Simulation summary

HSE06 run on silicon carbide (I2₁2₁2₁, no. 24), +1% (001) biaxial strain finished: calculated E_g^dir = 0.165 eV; vs lab value: unstrained SiC (3C, F-43m): smallest direct gap 6.0 eV (298 K)
HSE06 run on RhAlF₆ (R3̄, no. 148), +3% axial strain in the [11̄00] direction finished: calculated E_g^dir = 4.307 eV
CAM-B3LYP+SOC run on Ga₅AlAs₄Bi₂ (P3m1, no. 156) (remark: doubtful: the cell isn't fully relaxed) finished: calculated E_g^dir = 1.148 eV
HSE06 run on Zn₄Be₄S₇Se (P3m1, no. 156) finished: calculated E_g^dir = 4.134 eV
HSE06 run on KBrF₂ (P6₃/mmc, no. 194), with the lattice vectors of RbBrF₂ finished: calculated E_g^dir = 4.490 eV
B3PW91 run on SnMgCuAgTe₄ (I4̄, no. 82), +2% axial strain in the [001] direction finished: calculated E_g^dir = 1.083 eV
LDA run on AlGaIn₃As₅ (Cm, no. 8), with the lattice vectors of In₃GaAlP₅ finished: calculated E_g^dir = 0.709 eV
rVV10 run on BaZrO3 (I4/mcm) finished: calculated E_g^dir = 3.190 eV; vs lab value: BaZrO3 (cubic perovskite, Pm-3m): smallest direct gap 4.86 eV (UV-visible transmittance)
B1WC run on bismuth oxyselenide (I4/mmm, no. 139), +1.5% (110) biaxial strain finished: calculated E_g^dir = 2.218 eV, ΔE vs. the undeformed cell = 4.094 meV/atom, average in-plane normal stress (+ tensile, − compressive) = 2.592 GPa
HSE06 run on LuSc3N4 (P-43m) finished: calculated E_g^dir = 3.499 eV
HSE06 run on In2O3 (C2/m), -1.5% uniaxial strain along [100] finished: calculated E_g^dir = 2.253 eV, ΔE vs. the undeformed cell = 0.814 meV/atom, uniaxial normal stress (compression negative) = -1.409 GPa; vs lab value: unstrained In2O3 (Ia-3): band gap 2.6 eV
evGW0@PBEsol run on hafnium oxide (Pmn2₁, no. 31), sheared by +2.25% between the [100] and [010] axes finished: calculated E_g^dir = 6.109 eV; vs lab value: unstrained HfO2 (phase not stated): smallest direct gap 5.9 eV
LDA run on CsRbK2I4 (P2/m), at 1 GPa finished: calculated E_g^dir = 3.874 eV
GLLB-SC run on HfSnO4 (Cmmm), +1% biaxial strain in the (001) plane finished: calculated E_g^dir = 4.791 eV
DD-RSH-CAM run on Lu2CN2O2 (P63/mmc), on the lattice of Y2CN2O2 finished: calculated E_g^dir = 6.140 eV
M06-SX run on In₃SbS₃ (Cm, no. 8) finished: calculated E_g^dir = 0.836 eV
RS-DDH run on K₅RbP₂ (P3m1, no. 156) finished: calculated E_g^dir = 1.099 eV
LDA+U run on HfMg₆O₈ (Fm3̄m, no. 225) finished: calculated E_g^dir = 4.753 eV
HSE06 run on Cd₃S₂Te (P3m1, no. 156) finished: calculated E_g^dir = 0.759 eV
evGW0@r2SCAN run on WMgS₄ (C2/c, no. 15) finished: calculated E_g^dir = 1.820 eV
LDA run on antimony phosphate (Cmcm, no. 63) finished: calculated E_g^dir = 3.756 eV
HSE06 run on NaHClBr (Cm) finished: calculated E_g^dir = 5.759 eV
DD-r2SCANH run on ZrSnCl₆ (R3̄, no. 148), -0.8% axial strain in the [0001] direction finished: calculated E_g^dir = 4.205 eV
B3LYP run on Cd₃BeTe₃S (Cm, no. 8) finished: calculated E_g^dir = 2.139 eV